DFT results

Within HSE06, AuRhO₂ (R-3m) (+3.6% shear strain between [1-100] and [0001]) is found to have a calculated bandgap of 1.7 eV.
Within sX-LDA, ordered HgSe₀.₅Te₀.₅ (P-4m2) (P-4m2 order with 33% unlike pairs) is found to have a calculated bandgap of 0.0 eV.
Within PBEsol+DMFT, MnGaAl₃ (Imma) (-0.75% biaxial strain in the (001) plane) is found to have a calculated bandgap of 0.0 eV.
WOBr2I2 (P1) was studied in M05-2X, where its calculated bandgap equals 3.1 eV.
boron monoselenide (R-3m) was studied in HSE12s, where its calculated bandgap equals 2.7 eV.
Within PBEsol, HfZr2O (C2) is found to have a calculated bandgap of 0.0 eV.
Within HISS, Ti₄CuNi (P4/mmm) is found to have a calculated bandgap of 0.0 eV.
Within HSE12s, sodium selenide (P6₃/mmc) is found to have a calculated bandgap of 2.1 eV.
Within r2SCAN, alpha-yttrium disilicate (+1% uniaxial strain along [001], other dimensions held) is found to have a calculated bandgap of 5.4 eV.
Within r2SCAN, ordered GaSb₀.₅As₀.₅ (P-6m2) (on the lattice of Al2SbAs) is found to have a calculated bandgap of 0.0 eV. Measurements on unstrained GaSb0.5As0.5 (alloy, F-43m) find a band gap of 0.81 eV.
Within r2SCAN, stannite Cu₂HgSiTe₄ (I-42m) (+2% uniaxial strain along [100]) is found to have a calculated bandgap of 0.2 eV.
ordered Ga₀.₅In₀.₅P₀.₅As₀.₅ (Ima2) was studied in PBEsol0, where its calculated bandgap equals 1.7 eV.
Ge₂Sn₇C (Imm2) was studied in HSE06, where its calculated bandgap equals 0.0 eV.
Within PBE0, ordered AlAs₀.₇₅Sb₀.₂₅ (R3m) is found to have a calculated bandgap of 1.9 eV.
Ca2IrNi3P4 (P-4m2) was studied in HSE06, where its calculated bandgap equals 0.0 eV.
Within GW (G0W0 from HSE06), Y₄C₃ (I-43d) (at 3 GPa) is found to have a calculated bandgap of 0.9 eV.
Within r²SCAN+D3(BJ), carbon diselenide (P4₂/mnm) (at 1.5 GPa) is found to have a calculated bandgap of 1.9 eV.
Within PBEsol, Ba₅Sb₂OTe (P4/mmm) (on the lattice of Ba5Sb2OSe) is found to have a calculated bandgap of 0.4 eV.
YGaSnSi (P4/mmm) was studied in HISS, where its calculated bandgap equals 0.0 eV.
LiGaS2 (P-4m2) was studied in PBE0, where its calculated bandgap equals 4.1 eV. In experiments on LiGaS2 (Pna21), the band gap is 3.93 eV (300 K, optical absorption).
Within optPBE-vdW, HfSn2S2Se4 (Cm) (+1.6% uniaxial strain along [010]) is found to have a calculated bandgap of 0.5 eV.
F (I4/m) was studied in TASK, where its calculated bandgap equals 4.1 eV.
CaCu₄In (F-43m) (+3% biaxial strain in the (110) plane, other dimensions held) was studied in r2SCAN, where its calculated bandgap equals 0.0 eV.
lithium tetraselenophosphate (Pmn2₁) (-1.6% biaxial strain in the (010) plane) was studied in HSE06, where its calculated bandgap equals 2.9 eV.
Within HISS, copper molybdate-III (remark: not the ground state; doubtful) is found to have a calculated bandgap of 3.6 eV.
Bi2CN2O2 (P-3m1) was studied in HSE06, where its calculated bandgap equals 3.0 eV.
NbNiSi₃ (Cmmm) (+1.6% uniaxial strain along [001], other dimensions held) was studied in PBEsol, where its calculated bandgap equals 0.0 eV.
Ni3Se2 (Cmcm) was studied in WC, where its calculated bandgap equals 0.0 eV.
Within HSEsol, Zr₃Bi₂Sb (Cmcm) is found to have a calculated bandgap of 0.0 eV.
Cu₂GeO₃ (Imm2) was studied in r²SCAN+D3(BJ)-ATM, where its calculated bandgap equals 0.0 eV.
Ga₄Al₂N₅Sb (Cm) was studied in HSE06, where its calculated bandgap equals 0.0 eV.
MnP-type ZrTe (Pnma) (+4.5% shear strain between [010] and [001]) was studied in r2SCAN, where its calculated bandgap equals 0.0 eV.